| compound | symmetry | system | experiment | method | result |
|---|---|---|---|---|---|
| hexagonal GST147 | - | - | a = 4.21, c = 23.65 Å (hexagonal) | PBE | cell parameter a 4.320 Å; lattice constant c 24.36 Å |
| L12 HfRh3 | - | tantalum dopant on a hafnium site (Ta_Hf), 1 in 8 | - | r2SCAN | cell parameter a 3.909 Å; ⟨d_NN⟩ (dopant site, 12-fold coordination) 2.733 Å; volume change per atom -0.535 % |
| cementite-type PPd3 | - | sulfur dopant on a phosphorus site (S_P), 1 in 8 | - | r2SCAN | cell parameter a 6.057 Å; b-axis lattice constant 7.453 Å; lattice constant c 5.218 Å; ⟨d_NN⟩ (dopant site, 8-fold coordination) 2.460 Å; volume change per atom 0.493 % |
| SnO | Pmn21 | Bi substituting for Sn, 12.5% Bi | - | PBE+D3(BJ) | cell parameter a 3.324 Å; b-axis lattice constant 5.672 Å; lattice constant c 3.843 Å; ⟨d_NN⟩ (dopant site, 3-fold coordination) 2.217 Å; volume change per atom -2.453 % |
| InGa5N6 | P3m1 | - | - | PBE | cell parameter a 3.274 Å; lattice constant c 16.08 Å |
| ScInN2 | Amm2 | - | - | PBE | cell parameter a 4.610 Å; b-axis lattice constant 4.611 Å; lattice constant c 13.84 Å |
| MgGeN2 (magnesium germanium nitride) | R3m, no. 160 | - | MgGeN2 (Pna21): density = 4.41 g/cm³ (X-ray density, X-ray powder diffraction) | PBEsol | cell parameter a 3.200 Å; lattice constant c 16.22 Å; mass per unit volume 4.329 g/cc; mean nearest-neighbor separation 1.877 Å; shortest interatomic contact 1.760 Å |
| InGaAsSb | R3m | Se substituting for As, 14.3% Se | - | PBE | cell parameter a 4.426 Å; lattice constant c 21.47 Å; ⟨d_NN⟩ (dopant site, 4-fold coordination) 2.765 Å; volume change per atom 1.378 % |
| ordered Cd0.5Zn0.5S | P3m1, no. 156 | nitrogen dopant on a sulfur site (N_S) (next to 3 Cd and 1 Zn), 25% N | - | PBE | cell parameter a 3.838 Å; lattice constant c 6.503 Å; ⟨d_NN⟩ (dopant site, 4-fold coordination) 2.224 Å; volume change per atom -10.24 % |
| In2Al2PSb3 | P3m1 | - | - | PBEsol | cell parameter a 4.360 Å; lattice constant c 14.34 Å |
| BeCd3S6Zn2 | P3m1, no. 156 | bismuth dopant on a cadmium site (Bi_Cd) (site 1 of 3), 1 in 9 | - | r2SCAN | cell parameter a 3.886 Å; lattice constant c 20.01 Å; ⟨d_NN⟩ (dopant site, 4-fold coordination) 2.743 Å; volume change per atom 1.308 % |
| NaCl-type strontium monotelluride | - | - | a = 6.659 Å (powder, X-ray diffraction) | r2SCAN | cell parameter a 6.711 Å |
| ordered Sc0.5Al0.5N | Cm, no. 8 | germanium dopant on an aluminum site (Ge_Al) (site 1 of 2), 1 in 9 | - | r2SCAN | cell parameter a 5.908 Å; b-axis lattice constant 10.18 Å; lattice constant c 4.814 Å; ⟨d_NN⟩ (dopant site, 4-fold coordination) 1.850 Å; volume change per atom -0.410 % |
| C6Si5Sn | P3m1, no. 156 | gallium dopant on a silicon site (Ga_Si) (site 3 of 5), 5% Ga | - | PBE | cell parameter a 3.188 Å; lattice constant c 15.76 Å; volume change per atom 0.798 % |
| HgMgSeTe | R3m, no. 160 | antimony dopant on a selenium site (Sb_Se), 1 in 7 | - | r2SCAN | cell parameter a 4.443 Å; lattice constant c 21.97 Å; ⟨d_NN⟩ (dopant site, 4-fold coordination) 2.743 Å; volume change per atom 1.077 % |
| Si3Ti3V2 | P63/mcm, no. 193 | - | - | r2SCAN | cell parameter a 7.314 Å; lattice constant c 4.925 Å; mass per unit volume 4.800 g/cc; mean nearest-neighbor separation 2.529 Å; average distance d_avg from V to the 8 nearest atoms 2.530 Å |
| WC-type tantalum mononitride | - | - | a = 2.938, c = 2.883 Å (diffraction) | PBEsol | cell parameter a 2.924 Å; lattice constant c 2.871 Å |
| ordered Ta0.5Nb0.5C | Pmm2, no. 25 | - | - | PBE | cell parameter a 3.052 Å; b-axis lattice constant 2.877 Å; lattice constant c 5.283 Å; mass per unit volume 10.66 g/cc; mean nearest-neighbor separation 2.270 Å; average distance d_avg from C to the 6 nearest atoms 2.274 Å |
| PdSe2 | Pa-3 | - | PdSe2 (distorted pyrite-type orthorhombic, Pbca): density = 6.77 g/cm³ | PBEsol | cell parameter a 6.153 Å; mass per unit volume 7.538 g/cc; mean nearest-neighbor separation 2.492 Å; average distance d_avg from Pd to the 6 nearest atoms 2.571 Å |
| Fe6AlAsN2 | I-42m | - | - | PBE | cell parameter a 5.189 Å; lattice constant c 7.763 Å; mass per unit volume 7.387 g/cc; mean nearest-neighbor separation 2.000 Å; shortest interatomic contact 1.886 Å |
| FeHf2NiO6 | R3, no. 146 | - | - | PBEsol | cell parameter a 5.305 Å; lattice constant c 13.77 Å |
| CoFe | Cmme | - | CoFe (phase not stated): density = 8.3 g/cm³ (Permendur, nominal 50% Co) | PBEsol | cell parameter a 2.781 Å; b-axis lattice constant 3.954 Å; lattice constant c 7.896 Å; mass per unit volume 8.781 g/cc; mean nearest-neighbor separation 2.406 Å; shortest interatomic contact 2.406 Å |
| AlRu2Ti | P4/mmm, no. 123 | - | - | PBEsol | cell parameter a 3.019 Å; lattice constant c 5.997 Å; mass per unit volume 8.413 g/cc; mean nearest-neighbor separation 2.605 Å; shortest interatomic contact 2.600 Å |
| N2TaW | P-6m2, no. 187 | - | - | PBEsol | cell parameter a 2.886 Å; lattice constant c 5.747 Å |
| As3Li4PZn4 | P-43m, no. 215 | silicon dopant on an arsenic site (Si_As), 1 in 6 | - | PBE | cell parameter a 5.902 Å; ⟨d_NN⟩ (dopant site, 8-fold coordination) 2.517 Å; volume change per atom -0.675 % |
| half-Heusler ScPtSb | F-43m | Zr substituting for Sc, 1 in 16 | - | r2SCAN | cell parameter a 6.357 Å; ⟨d_NN⟩ (dopant site, 4-fold coordination) 2.724 Å; volume change per atom 0.202 % |
| ordered AlP0.5As0.5 | P3m1, no. 156 | - | - | PBE | cell parameter a 3.963 Å; lattice constant c 6.513 Å |
| AsGa3PSb | Imm2, no. 44 | aluminum dopant on a gallium site (Al_Ga) (next to 2 P and 2 Sb), 1 in 15 | - | PBEsol | cell parameter a 4.055 Å; b-axis lattice constant 4.057 Å; lattice constant c 17.24 Å; ⟨d_NN⟩ (dopant site, 4-fold coordination) 2.510 Å; volume change per atom 0.229 % |
| Br2KPTi | P-6m2, no. 187 | - | - | PBEsol | cell parameter a 4.163 Å; lattice constant c 9.223 Å; mass per unit volume 3.333 g/cc; mean nearest-neighbor separation 2.621 Å; average distance d_avg from K to the 6 nearest atoms 3.151 Å |
| Co2PdNi4 | C2/m | - | - | PBE | cell parameter a 4.425 Å; b-axis lattice constant 2.555 Å; lattice constant c 14.51 Å; mass per unit volume 9.338 g/cc; mean nearest-neighbor separation 2.481 Å; average distance d_avg from Pd to the 12 nearest atoms 2.614 Å |
| NiCrO4 (nickel(II) chromate) | Cmcm, no. 63 | niobium dopant on a chromium site (Nb_Cr), 25% Nb | - | PBEsol | cell parameter a 5.492 Å; b-axis lattice constant 8.141 Å; lattice constant c 6.045 Å; ⟨d_NN⟩ (dopant site, 4-fold coordination) 1.841 Å; volume change per atom 1.651 % |
| KMgP | P4/nmm | - | a = 4.446, c = 7.544 Å | PBEsol | cell parameter a 4.418 Å; lattice constant c 7.512 Å |